Simulation summary

| Formula | Symmetry | System | Functional | Remark | Result | lab value |
|---|---|---|---|---|---|---|
| ordered Mg₀.₅Zn₀.₅La₃ | No. 123 | - | PET-OMAD-S (machine-learned potential) | - | elastic constant C44 12.51 GPa | - |
| IrAl | No. 221 | lattice fixed to that of NiAl | rev-vdW-DF2 | - | elastic constant C44 209.1 GPa; Poisson's ratio (Hill average) 0.326; longitudinal speed of sound in a polycrystal 6.452 km/s; transverse speed of sound in a polycrystal 3.277 km/s; elastic Debye temperature 478.6 K | - |
| TaWCo₆ | No. 123 | - | PET-OMat-S (machine-learned potential) | - | elastic constant C44 169.3 GPa; Poisson's ratio (Hill average) 0.267; longitudinal speed of sound in a polycrystal 5.665 km/s; transverse speed of sound in a polycrystal 3.194 km/s; elastic Debye temperature 464.5 K | - |
| InAl₂N₃ | No. 156 | lattice fixed to that of GaAl₂N₃ | MACE-MPA-0 (machine-learned potential) | - | elastic constant C44 41.83 GPa; Poisson's ratio (Hill average) 0.378; longitudinal speed of sound in a polycrystal 7.954 km/s; transverse speed of sound in a polycrystal 3.518 km/s; elastic Debye temperature 531.6 K | - |
| MoAlN₂ | No. 123 | - | PET-OMAD-S (machine-learned potential) | - | elastic constant C44 48.69 GPa; Poisson's ratio (Hill average) 0.356; longitudinal speed of sound in a polycrystal 8.146 km/s; transverse speed of sound in a polycrystal 3.855 km/s; elastic Debye temperature 613.7 K | - |
| Si₃P₄ | No. 176 | - | DFT-PBE | doubtful | elastic constant C44 28.70 GPa; Poisson's ratio (Hill average) 0.331; longitudinal speed of sound in a polycrystal 7.104 km/s; transverse speed of sound in a polycrystal 3.568 km/s; elastic Debye temperature 426.6 K | - |
| InGa₂AlO₆ | No. 146 | - | SevenNet-0 (machine-learned potential) | - | elastic constant C44 60.34 GPa; Poisson's ratio (Hill average) 0.324; longitudinal speed of sound in a polycrystal 6.843 km/s; transverse speed of sound in a polycrystal 3.492 km/s; elastic Debye temperature 532.1 K | - |
| Fe | Fm-3m | - | DFT-PBEsol | doubtful | elastic constant C44 272.6 GPa; Poisson's ratio (Hill average) 0.248; longitudinal speed of sound in a polycrystal 7.877 km/s; transverse speed of sound in a polycrystal 4.562 km/s; elastic Debye temperature 699.8 K | Fe (Im-3m): longitudinal speed of sound 5960 m/s, Debye temperature 460 K (298 K, calorimetric, from heat capacity); Fe (bcc, Im-3m): transverse speed of sound 3226 m/s, or 3.226 km/s (polycrystal); Fe (α): Poisson's ratio 0.29 (298 K, isotropic solid) |
| Fe₂Co₃Pt₃ | No. 115 | - | EAM (force field) | - | elastic constant C44 88.69 GPa; Poisson's ratio (Hill average) 0.377; longitudinal speed of sound in a polycrystal 4.330 km/s; transverse speed of sound in a polycrystal 1.924 km/s; elastic Debye temperature 279.6 K | - |
| MnFePb₄ | No. 97 | - | MACE-MPA-0 (machine-learned potential) | - | elastic constant C44 15.48 GPa; Poisson's ratio (Hill average) 0.339; longitudinal speed of sound in a polycrystal 2.675 km/s; transverse speed of sound in a polycrystal 1.321 km/s; elastic Debye temperature 154.2 K | - |
| ordered Sn₀.₅Si₀.₅C | No. 186 | - | PET-MAD-S 1.6 (machine-learned potential) | - | elastic constant C44 103.4 GPa | - |
| Ti2NbCN2 | P-3m1 | - | MACE-MPA-0 (machine-learned potential) | - | elastic constant C44 204.8 GPa | - |
| Cu₃Zn₂Al | No. 123 | - | PET-OMat-S (machine-learned potential) | - | elastic constant C44 86.78 GPa | - |
| PbSi5C3Ge3 | P3m1 | - | PET-OMat-S (machine-learned potential) | - | elastic constant C44 50.64 GPa | - |
| Ga2O3 | R-3 | on the lattice of Al2O3 | SevenNet-0 (machine-learned potential) | - | elastic constant C44 79.56 GPa; Poisson's ratio (Hill average) 0.344; longitudinal speed of sound in a polycrystal 7.898 km/s; transverse speed of sound in a polycrystal 3.849 km/s; elastic Debye temperature 615.0 K | unstrained Ga2O3 (C2/m): Poisson's ratio 0.31 (single crystal, resonant ultrasound spectroscopy), Debye temperature 738 K |
| LiZn₅O₃F₅ | No. 160 | - | SevenNet-0 (machine-learned potential) | - | elastic constant C44 23.09 GPa | - |